- MoWO5 (I4mm): PBEsol+DMFT largest lasting moment of a d shell in the paramagnet 0.336 μB, largest instantaneous moment of a d shell 1.665 μB, mass enhancement of the quasiparticles 1.246
- Sr2Sn4SbAs3 (Cm): r2SCAN energy of formation -0.59 eV/atom
- HgZn4SSe4 (I-4m2): r2SCAN+rVV10 hole mass (harmonic mean over directions) 0.274 m_e
- LaIrSiC (P4/nmm): LDA energy of formation -0.61 eV/atom
- PSe2 (C2): rVV10 volume 26.6 Å³/atom
- La4Ga4O4Se3S5 (Pm): HSE06 longitudinal speed of sound in a polycrystal 4.764 km/s, transverse speed of sound in a polycrystal 2.552 km/s, elastic Debye temperature 317.0 K
- alpha-AuO2F6, at 4 GPa: rVV10 volume 11.7 Å³/atom; vs lab value: AuO2F6 (P-1) at ambient pressure: volume = 13.06 Å³/atom (diffraction)
- LiYS2 (I41/amd): MACE-MPA-0+D3(BJ) (machine-learned potential) (remark: without LO-TO splitting) top optical phonon 291 cm-1
- RbIn4I5 (I4/m): r2SCAN energy of formation -0.86 eV/atom
- α-silver gallium oxide, -3% uniaxial strain along [1-100]: BEEF-vdW energy relative to the unstrained cell 7.051 meV/atom, uniaxial stress, positive in tension -5.792 GPa
- MgHg4S4Se (R3m), +0.8% biaxial strain in the (0001) plane: r2SCAN lattice constant a 4.237 Å, lattice constant c 50.70 Å, density 6.535 g/cm³, mean distance to the nearest neighbour 2.551 Å, shortest distance from Mg to its first shell of neighbours 2.453 Å, longest distance from Mg to its first shell of neighbours 2.568 Å
- CaB2HfO6 (R-3c), -1.2% biaxial strain in the (0001) plane: r2SCAN strain normal to the (0001) plane 1.208 %